DFT results

## CsMgSiTe3 in C2/m, monoclinic
r2SCAN+rVV10 results
density: 4.38 g/cm³
energy above competing phases: 5 meV/atom
cohesive energy: 3.28 eV/atom

## Ba5BeTa24O66 in P1
HSE06 results
theoretical band gap: 5.0 eV

## Hf5As4(001) slab in I4/m, tetragonal
r2SCAN results
surface energy: 0.6 J/m²

## La3NTe3 in Pnma, orthorhombic
r2SCAN results
shear modulus: 22 GPa
Young's modulus: 56 GPa

## RbGaGe in P4/nmm, tetragonal
r2SCAN+rVV10 results
volume: 27 Å³ per atom

## zinc blende manganese monoselenide in F-43m, cubic
r2SCAN+rVV10 results
largest atomic moment: 4.23 μB
magnetisation: 0.00 T
lead of parallel spins over the best other order: -149 meV per magnetic atom

## Sr2BeSb2 in Pnma
HSE06 results
theoretical band gap: 0.4 eV

## TaNi2Te2 in Pnma
optB88-vdW results
volume: 20 Å³ per atom
expt.: volume = 19.68 Å³/atom (diffraction)

## CaMgAl2Si2N6 in Pc, monoclinic
r2SCAN results
bulk modulus: 187 GPa

## LaY3Hf2Ta2N10 in P1, triclinic
TASK results
theoretical excess of the least direct gap over the band gap in TASK: 0.00 eV

## YCuSb in R3m, rhombohedral
r2SCAN results
magnetic moment: 0.0 μB per atom

## tristrontium tetraphosphate in P-1, triclinic
an estimate of Ce³⁺'s light (r2SCAN+U ΔSCF and a learned potential's force constants) results
estimated Stokes shift of Ce³⁺: 0.34 eV
estimated width of each of Ce³⁺'s two emission bands at 300 K: 230 meV

## LiSr3AlAs2Se2 in P2/m, monoclinic
r2SCAN results
electronic permittivity by r2SCAN: 6.19

## CrMnFeAl3Si3 in C2/m, (001) surface, no spin
r2SCAN results
work function: 3.1 eV

## Sc2Hf8Sn2N9 in P4/mmm, tetragonal
r2SCAN results
bulk modulus: 188 GPa

## Mg3V2O5 in C2/m, monoclinic
r2SCAN+U results
largest atomic moment: 2.18 μB
magnetisation: 0.00 T
lead of parallel spins over the best other order: -204 meV per magnetic atom

## Ca3Y2Si3O12 in I4_1/acd, tetragonal
r2SCAN results
shear modulus: 63 GPa
Young's modulus: 166 GPa

## MgGe2S2 in P-3m1, trigonal
r2SCAN results
volume: 22 Å³ per atom

## SnGeSiO6 in P42nm
HSE06 results
formation energy: -2.0 eV per atom

## CdS in C2/m
HSE06 results
theoretical band gap: 2.3 eV
expt.: CdS (hexagonal (greenockite)): band gap = 2.42 eV (direct)

## diniobium trioxide(100) slab in C2/c, monoclinic
RPBE results
adsorption energy of whole N2 in RPBE: -0.21 eV

## Th3Ni3Sb4 in I-43d, cubic
r2SCAN results
volume: 22 Å³ per atom

## CaNb3O6 in P6322, (0001) surface
PET-MAD results
adsorption energy of whole H2 by a learned potential, which relaxed the structures: -0.30 eV

## Ta5VN6 in P-6m2, hexagonal
r2SCAN results
volume: 10 Å³ per atom

## SiHSeF in Pm, monoclinic
r2SCAN+rVV10 results
volume: 18 Å³ per atom

## lead tetraborate in Pmn2_1, orthorhombic, neutral O monovacancy (V_O), O-rich
r2SCAN results
formation energy: 6.2 eV

## monoclinic dibarium titanate
an estimate of Ce³⁺'s light (r2SCAN+U ΔSCF and a learned potential's force constants, scaled to measurement) results
estimated energy of Ce³⁺'s 5d-4f emission: 2.94 eV

## KSr7Ir4Ta4O24(001) slab in P-4, tetragonal
r2SCAN results
surface energy: 1.4 J/m²

## ScInSe2 in R-3m
an optimally tuned hybrid (PBE-based) results
tuned share of exact exchange at short range: 27.2 %
spread of the Wannier function that it's tuned on: 2.87 Å²

## Cu2HgIn2S5 in Cm
r2SCAN results
energy of the cheapest swap of two unlike atoms: 0.07 eV

## yttrium monoaluminate(001) slab in C2/c, monoclinic
r2SCAN results
semilocal electron affinity: 1.14 eV
semilocal ionisation energy: 7.12 eV

## Nb4O9(O2) in P1
r2SCAN results
electron self-trapping energy: 0.96 eV
depth of the self-trapped electron's level: 2.58 eV